With GGA-PBEsol, we obtain for MgNi6Ga in P4/mmm a site magnetic moment (max.) of 0.38 μB, a saturation magnetization of 0.26 T, a modulus of the electron spin polarization P(E_F) of 58 % and an energy by which FM order is favored over the best competing order of 12 meV per magnetic atom.
With r²SCAN+rVV10, we obtain for LaHfSbO5 in P2_1/c a crystallographic density D_x of 7.66 g cm⁻³, a decomposition energy (negative if stable) of 77 meV/atom and a cohesive energy of the solid of 6.56 eV per atom.
With r²SCAN, we obtain for NiCrVO5 in C2/c a site magnetic moment (max.) of 2.34 μB, a saturation magnetization of 0.00 T and an energy by which FM order is favored over the best competing order of -33 meV per magnetic atom.
Experiment gives BaAl(BO3)F2 (P-62c) an optical gap of 7.52 eV (UV absorption edge). With HSE06, we obtain for BaAl(BO3)F2 in P6_3/m a theoretical band-gap energy of 8.30 eV.
Calculations on a (001) slab of Tl5Te2I in I4/mcm with r²SCAN+rVV10 yield an E_surf of 0.27 J m-2.
With r²SCAN, we obtain for Hf2Mn3Si in R-3m a volume per atom of 15.1 A^3/atom.
Calculations on Sc4BN5 in Cmcm with r²SCAN yield a theoretical band-gap energy of 0.84 eV.
With r²SCAN, we obtain for ScNbO4 in I41md a volume per atom of 11.9 A^3/atom.
Calculations on the (112) surface of CrTa2O7 in I-4m2 with r²SCAN yield an E_surf of 1.25 J m-2.
Calculations on KBa3CrTiRu2O12 in Cmme with HSE06 yield a theoretical smallest direct gap of 0.90 eV.
With r²SCAN+rVV10, we obtain for YMoSe3 in Pnma an E_form of -1.31 eV per atom.
Calculations on AsTeF in Cmc2_1 with r²SCAN+rVV10 yield a net spin moment of 0.00 μ_B/atom.
Calculations on Cu4Ti3O8 in P2/m (reaction: anode_Li) with the RPA on a reaction (on r²SCAN's orbitals, with some energies from r²SCAN) (remark: from its rivals) yield an average discharge voltage to a 0.05 V cutoff vs. Li metal (RPA) of 1.12 V.
Calculations on CoGa2VTe6 in R-3m with r²SCAN+rVV10 yield a net spin moment of 0.00 μ_B/atom.
Calculations on the (010) surface of Bi2FeMoO7 in Cc with r²SCAN+rVV10 yield an E_surf of 0.94 J m-2.
With r²SCAN, we obtain for ordered In0.5Al0.5BO3 in C2 a volume per atom of 9.5 A^3/atom.
With r²SCAN+rVV10, we obtain for Hf2GeO5 in P2_1/c (spin polarisation off) a volume per atom of 12.4 A^3/atom.
With r²SCAN, we obtain for SrNiAg in P2_1/m a volume per atom of 23.2 A^3/atom.
Calculations on Bi2Ni2S5 in P6_3/mmc with r²SCAN+rVV10 yield a net spin moment of 0.00 μ_B/atom.
With r²SCAN, we obtain for a (112) slab of ordered Ta0.5Nb0.5O2 in I4_1md (remark: may be polar) an E_surf of 1.30 J m-2.
Calculations on CuCrTiO4 in P2_1 with r²SCAN+U yield a crystallographic density D_x of 5.17 g cm⁻³ and a decomposition energy (negative if stable) of 128 meV/atom.
Calculations on Nb3CrMn2AlSi2 in Amm2 with r²SCAN yield a modulus of rigidity of 89 GPa and a modulus of elasticity in tension of 223 GPa.
Calculations on Cs2BaI4 in I-42d with diffusion Monte Carlo on cohesion (with LDA's fixed nodes) yield an E_coh (DMC) of 3.25 eV per atom.
Calculations on PdPt2Au in Pmma with r²SCAN (remark: the magnetic order is undecided) yield a net spin moment of 0.11 μ_B/atom.
Calculations on LiMgHfNbO6 in R3 with G0W0 with the Bethe-Salpeter equation (from r²SCAN) yield a theoretical optical band gap (G0W0-BSE) of 5.07 eV, a lowest direct exciton energy (G0W0+BSE) of 5.10 eV and a theoretical excitonic binding energy entering the optical bandgap of 1.38 eV.
With r²SCAN+rVV10, we obtain for ordered Sn0.5Ge0.5O2 in Pbcn an E_form of -1.86 eV per atom.
With r²SCAN+rVV10, we obtain for a (311) slab of TiMnFeGa in F-43m an E_surf of 2.31 J m-2.
With r²SCAN+rVV10, we obtain for NH4CrCl3 in P2_1/c a site magnetic moment (max.) of 3.39 μB, a saturation magnetization of 0.00 T and an energy by which FM order is favored over the best competing order of -9 meV per magnetic atom.
Calculations on RuV2O5 in P1 with r²SCAN+U yield a site magnetic moment (max.) of 1.44 μB, a saturation magnetization of 0.28 T, a modulus of the electron spin polarization P(E_F) of 100 % and an energy by which FM order is favored over the best competing order of -10 meV per magnetic atom.
With r²SCAN+D4, we obtain for W26S53 in Pm a volume per atom of 18.6 A^3/atom.
With r²SCAN, we obtain for Ti3Mn2Si3 in P6_3/mcm an E_form of -0.66 eV per atom.
Calculations on LaCoC in P4_2/mmc (element: Co, hole: whole) with r²SCAN, with a whole hole (remark: may be 1 to 2 eV off in a magnet with no gap) yield a Co K-edge energy at the first inflection point (full core hole) of 7716.5 eV, a position of the first Co K-edge XANES peak (full core hole) of 7718.2 eV and an energy of the strongest Co K-edge peak (full core hole) of 7727.0 eV.